PET-OMat-S (machine-learned potential) run on Hg4Zn4SeSTe6 (space group #1), (001)-plane biaxial strain: +2.4% finished: atomic volume = 31.9 Å^3/atom
GGA-PBEsol run on yttrium copper germanide Y3Cu4Ge4 (space group #71) finished: atomic volume = 17.0 Å^3/atom
PET-MAD-S 1.6 (machine-learned potential) run on lanthanum silver selenide LaAgSe (space group #129) finished: atomic volume = 29.3 Å^3/atom
r²SCAN run on yttrium bismuth telluride Y4BiTe3 (space group #69) finished: atomic volume = 29.9 Å^3/atom
BLYP run on TiTaCo5Pt intermetallic (space group #25) finished: atomic volume = 12.9 Å^3/atom
PET-MAD-S 1.6 (machine-learned potential) run on CdSc4P4Se (space group R3m) finished: atomic volume = 26.5 Å^3/atom
GGA-PBEsol run on stannite Cu2CdGeSe4 (space group #121), (001)-plane biaxial strain: +2% finished: atomic volume = 22.9 Å^3/atom
GGA-PBEsol run on MnRuBi3 intermetallic (space group #65) finished: atomic volume = 23.7 Å^3/atom
r²SCAN run on barium nickel niobium oxide Ba3NiNb2O9 (space group #164) finished: atomic volume = 13.5 Å^3/atom
r²SCAN run on Mn4Ru8SbAs3 (space group #221), -0.75% [001] uniaxial strain finished: atomic volume = 13.8 Å^3/atom
r²SCAN run on Ta2Nb2SiC2 (space group #160), (0001)-plane biaxial strain: +1.2% finished: atomic volume = 14.2 Å^3/atom
PET-OMAD-S (machine-learned potential) run on Zr3Rh2PdAlIn2 (space group #38), (001)-plane biaxial strain: +1% finished: atomic volume = 18.3 Å^3/atom
BEEF-vdW run on Ge3SiC6 (space group R3m) finished: atomic volume = 11.1 Å^3/atom
r²SCAN run on δ-WN (space group #187), +3% [0001] uniaxial strain finished: atomic volume = 10.3 Å^3/atom; vs lab value: unstrained WN (P-6m2): volume = 10.23 Å³/atom (diffraction)
MACE-MPA-0 (machine-learned potential) run on HfTiAg (space group I4mm) finished: atomic volume = 19.0 Å^3/atom
GGA-PBEsol run on GaAl3P2Sb2 (space group Amm2), -2% uniaxial strain along [001] finished: atomic volume = 24.2 Å^3/atom